Computed values

MgH₂OCl₂ [Pnma] by HSE06 => lattice constant a 8.903 Å, lattice constant b 3.656 Å, lattice constant c 11.50 Å, density 2.010 g/cm³, mean distance to the nearest neighbour 1.619 Å, shortest distance between two atoms 0.971 Å [observed: a = 8.899, b = 3.634, c = 11.398 Å (powder, on the paper's own axes)]
Th₅Pb₄ [P6₃/mcm], Sn on the Pb site (8-fold site), 1-in-16 replacement by PBEsol => substitution energy -0.57 eV
Hf3NbAl8 [Cm], Si substituting for Al (site 2 of 4), 1 in 24 by r2SCAN => density of states within about 0.4 eV of the Fermi level 0.417 states/eV per atom
SrInAlTe4 [P4/nbm], (100) surface, 4.1 Å film by HSE06 => surface energy 0.18 J/m²
SmMoO₄ [I4₁/amd] by HSE06 => net moment 1.00 μB per atom
LaMnF₅ [C2/c], Sc on the La site, 1-in-4 replacement by HSE06 (remark: not the ground state) => calculated widest gap near the Fermi level 4.975 eV, calculated gap between filled and empty levels 4.975 eV, net spin moment of the cell 20 μB, largest spin moment on one atom 4.439 μB
lead orthogermanate [Fddd] by PBEsol0 => calculated band gap 3.61 eV
B19 WIr, (110) slab, slab thickness = 3.5 Å by r2SCAN => mean distance to the nearest neighbour 2.424 Å, distance between the film's outermost nuclei 2.189 Å, shortest distance between two atoms 2.351 Å
TiSn₄Se₁₀ [C2/m], free-standing 2D crystal, 2-layer-thick film by HISS => calculated band gap 1.04 eV
wolframite-type gallium niobate, (010) slab, slab thickness = 11.1 Å by r2SCAN+D3(BJ)-ATM => electron affinity 4.54 eV
SrPd₄In₆ [I4̄2m] by r2SCAN => lattice constant a 7.039 Å, lattice constant c 9.997 Å
LaPb [I4₁/amd], (001) slab, slab thickness = 11.0 Å by HSE12 => density of states within about 0.2 eV of the Fermi level 0.527 states/eV per atom
Hf₂CuGe₂ [C2/m] by PBEsol => lowest optical phonon at the zone centre (negative if imaginary) 81.58 cm⁻¹
CaTaNO₂ [I4/mcm] by SOGGA => calculated band gap 1.06 eV [observed: CaTaNO2 (perovskite, Pnma): band gap 2.4 eV]
RhPt [P4/nmm], (101) slab, slab thickness = 10.2 Å by PBEsol (remark: doubtful) => density of states within about 0.2 eV of the Fermi level 1.710 states/eV per atom
lithium indium selenide [R3̄m], (112̄0) slab, slab thickness = 11.7 Å by HISS => calculated smallest direct gap 2.489 eV [observed: bulk LiInSe2 (Pna21): band gap 2.83 eV (298 K)]